Mg2Cd2Se3Te [P3m1] by DFT (LDA) → bulk modulus B 50 GPa
KPdIn [F-43m, no. 216] by SevenNet-0 (machine-learned potential) → bulk modulus B 31 GPa
δ-tungsten mononitride [P-6m2, no. 187] by DFT-PBE → bulk modulus B 375 GPa; vs observed: bulk modulus = 383 GPa
Th2CoN3 [Immm, no. 71] by MACE-MPA-0 (machine-learned potential) → bulk modulus B 185 GPa
titanium orthosilicate [Cmmm, no. 65], on the lattice of GeSiO4 by DFT-PBEsol → bulk modulus B 334 GPa
cubic SrSnO3 [Pm-3m] by DFT (LDA) → bulk modulus B 173 GPa
Li6Hf2S7 [C2/c] by SevenNet-0 (machine-learned potential) → bulk modulus B 45 GPa
stishovite (silica) [P42/mnm, no. 136] by PET-MAD-S 1.6 (machine-learned potential) → bulk modulus B 289 GPa; vs observed: bulk modulus = 313 GPa (stishovite, isothermal, fitted with K' = 1.7)
ScAlN2 [P4/mmm, no. 123] by DFT-PBE → bulk modulus B 214 GPa
In2PI [R3m, no. 160] by PET-OMAD-S+D3(BJ) (machine-learned potential) → bulk modulus B 25 GPa
SnGe [F-43m, no. 216] by DFT-PBE → bulk modulus B 46 GPa
CaCd2Sb2 [P-3m1, no. 164] by DFT (r2SCAN) → bulk modulus B 45 GPa
RhCo3 [Cmc21, no. 36] by SevenNet-0 (machine-learned potential) → bulk modulus B 169 GPa
In4Al2P3As3 [P3m1, no. 156] by DFT-PBE → bulk modulus B 60 GPa
SrSnTi2O6 [P4/mmm] by MACE-MPA-0 (machine-learned potential) → bulk modulus B 179 GPa
PtRhCu2 [C2/m] by SevenNet-0 (machine-learned potential) → bulk modulus B 200 GPa
Al4P2AsSb [R3m] by DFT-PBEsol → bulk modulus B 72 GPa
AgLiCl2 [R-3m, no. 166] by PET-MAD-S 1.6 (machine-learned potential) → bulk modulus B 39 GPa
WC-type niobium nitride [P-6m2, no. 187] by DFT-PBE → bulk modulus B 311 GPa; vs observed: NbN (hexagonal epsilon, P63/mmc): bulk modulus = 373 GPa (ceramic, 300 K, ultrasonic measurements)
LiNbO3-type magnesium titanate [R3c, no. 161] by MACE-MPA-0 (machine-learned potential) → bulk modulus B 155 GPa; vs observed: MgTiO3 (R-3): bulk modulus = 161 GPa (single crystal, high-pressure single-crystal X-ray diffraction)
CsLaTe2 [R-3m, no. 166] by DFT (LDA) → bulk modulus B 31 GPa
fluorite-type cobalt disilicide [Fm-3m, no. 225] by revPBE → bulk modulus B 168 GPa; vs observed: CoSi2 (Fm-3m): bulk modulus = 158 GPa (298 K, 660 Å film on Si(100), from fitted C11 and C12, Brillouin scattering)
Cs2Sc2SO3 [R-3m, no. 166] by SevenNet-0 (machine-learned potential) → bulk modulus B 47 GPa
wurtzite cadmium sulfide by DFT-PBEsol → bulk modulus B 62 GPa; vs observed: bulk modulus = 62 GPa